Computed values

* bct indium metal: PET-OMat-S (machine-learned potential) (remark: doubtful) volume per atom 28 Å^3/atom [experiment: volume 25.49 Å³/atom (diffraction)]
* ordered InP0.5As0.5 in P3m1, biaxially strained by +2% in the (0001) plane: PET-OMat-S+D3(BJ) (machine-learned potential) strain energy per atom 8.019 meV atom⁻¹, mean in-plane stress (negative in compression) 2.309 GPa
* Ti8C5 in R-3m: r2SCAN+D3(BJ)-ATM volume per atom 12 Å^3/atom
* TaCo2 intermetallic in Fd-3m, biaxially strained by -0.5% in the (111) plane: r²SCAN density of states N(E) averaged over approximately EF ± 0.2 eV 0.831 states/eV per atom, degree of spin polarisation around EF 15.01 %, largest atomic spin magnetic moment 1.433 Bohr magnetons
* alpha-elemental tin: LDA volume per atom 34 Å^3/atom [experiment: volume 34.19 Å³/atom (diffraction)]
* WMoTa2S8 in P3m1, -1.5% biaxial strain in the (0001) plane: PBE+D3(BJ) calculated energy gap 0.0 eV
* yttrium scandium aluminum nitride (Y2Sc2Al3N7) in R-3m, biaxially strained by +2.4% in the (0001) plane: PET-OMat-S (machine-learned potential) strain energy per atom 16.90 meV atom⁻¹, mean in-plane stress (negative in compression) 9.870 GPa
* NaTaOH3 in P-1: HSE calculated energy gap 0.0 eV
* thortveitite-type magnesium diarsenate: HSE06@PBE calculated energy gap 5.4 eV
* LiNbO3-type nickel titanium trioxide: SevenNet-l3i5 (machine-learned potential) volume per atom 10 Å^3/atom [experiment: NiTiO3 (R-3): volume 10.11 Å³/atom (diffraction)]
* cobalt monoaluminide in R-3m, biaxially strained by +0.5% in the (0001) plane: GGA-PBE lattice strain Δd/d0 of the (0001) planes -0.227 %
* niobium(IV) oxide, nanosheet, uniaxial strain of -1.6% parallel to the shortest primitive vector: GGA-PBEsol (remark: doubtful: the cells may differ in a second way, such as a distortion that only some of them made, so their differences needn't come from the stated change) mean nearest-neighbor separation 2.019 angstrom, distance from oxygen to the closest atom in its first coordination shell 2.019 angstrom, longest O–neighbour distance in the first coordination sphere 2.087 angstrom, resulting in-plane strain in the transverse direction 1.185 %
* B4N3P in Pmm2: GFN1-xTB (tight binding) volume per atom 10 Å^3/atom
* HCl in I4mm, at 1 GPa: rev-vdW-DF2 calculated Eg^dir 5.095 eV
* corundum-type Ti2O3 in R-3c, +1% uniaxial strain along [11-20]: GGA-PBE average transverse strain -0.315 %
* beta-indium(II) selenide in P6_3/mmc, biaxially strained by -1.5% in the (0001) plane: PET-OMAD-S+D3(BJ) (machine-learned potential) strain energy per atom 3.110 meV atom⁻¹, mean in-plane stress (negative in compression) -1.235 GPa
* calcium cadmium zinc oxide (CaCd2ZnO4) in P1: LDA+U (remark: doubtful: it includes the strain energy of another functional's geometry) E − E(Pm order, 46% unlike pairs) 2.551 meV atom⁻¹
* Zn2NCl in P3m1, biaxially strained by +2% in the (0001) plane: PBE+D3(BJ) lattice parameter a 3.513 angstrom, lattice constant c 6.398 angstrom, density 4.377 g/cc, mean nearest-neighbor separation 2.068 angstrom, distance from nitrogen to the closest atom in its first coordination shell 1.885 angstrom, longest N–neighbour distance in the first coordination sphere 2.043 angstrom
* SiPH6F, sheet: r²SCAN hole eff. mass (directional harmonic avg.) 3.331 mₑ
* tetragonal molybdenum(IV) oxide: TPSS magnetization M 0.7 μ_B/atom
* molybdenum tungsten oxide (MoWO5) in Amm2: PET-OMAD-S (machine-learned potential) volume per atom 13 Å^3/atom
* Pb2SeSO6 in Pm, biaxially strained by +1% in the (010) plane: HSE06@PBE calculated energy gap 4.1 eV
* Ru5Pt in P-6m2: GGA-PBE incompressibility 297 GPa
* WSSe, nanosheet: GGA-PBEsol lattice parameter a 3.208 angstrom, mean nearest-neighbor separation 2.443 angstrom, z_max − z_min of the atomic positions 3.243 angstrom